Simulation summary

[PET-OMat-S (machine-learned potential)] Au2Nb5Ta3 (space group No. 38): arithmetic mean of the Voigt and Reuss shear moduli = 37.31 GPa, Young's modulus (Voigt–Reuss–Hill average) = 104.3 GPa, highest zone-center phonon frequency of the computed cell = 213.2 cm-1, E_mix (ref. Ta4Au and Nb4Au, both Fmmm) = -1.762 meV/atom, VRH Poisson's ratio = 0.398, polycrystalline longitudinal sound velocity = 4.144 km/s
[r2SCAN] RhCu7 (space group Fm-3m): lattice parameter along the a axis = 7.232 Å, ρ = 9.617 g cm⁻³, mean NN distance = 2.557 Å
[r2SCAN] CdZnCo4Zr2Hf2 (space group No. 5): heat of formation = -0.19 eV/atom
[HSE06] barium hexafluoropalladate (space group No. 225): compression modulus = 42 GPa
[HSE06] Sr2Cu2MgO2Se2 (space group I4/mmm): heat of formation = -1.82 eV/atom
[PBEsol] CdBe4SSe4 (space group No. 44): aggregate shear-wave velocity VS = 3.063 km/s, Debye temperature from elastic constants = 385.3 K
[r²SCAN+D3(BJ)] bismuth sulfide bromide (space group No. 11), (100) biaxial strain, ε = -0.8% (remark: without LO-TO splitting): ω_max(Γ) = 267 cm-1 [experiment: unstrained BiSBr (Pnma): highest zone-centre phonon = 286.7 cm⁻¹ (Raman spectroscopy)]
[LDA (VWN)] AlIrY (space group No. 189): N(E) within ~0.2 eV of EF = 0.725 states/eV per atom
[EV93] BaSrAuSb (space group F-43m): computed energy gap = 0.76 eV
[CAM-B3LYP] sodium hydrogen selenide (space group No. 11): compression modulus = 17 GPa
[r²SCAN+rVV10] CoAg2SiO4 (space group No. 121): volume = 12.7 Å3/atom
[LDA] Pt3Ru (space group No. 221) (remark: doubtful): enthalpy of mixing ΔH_mix with respect to pure Fm-3m platinum and Fm-3m ruthenium = 30.96 meV/atom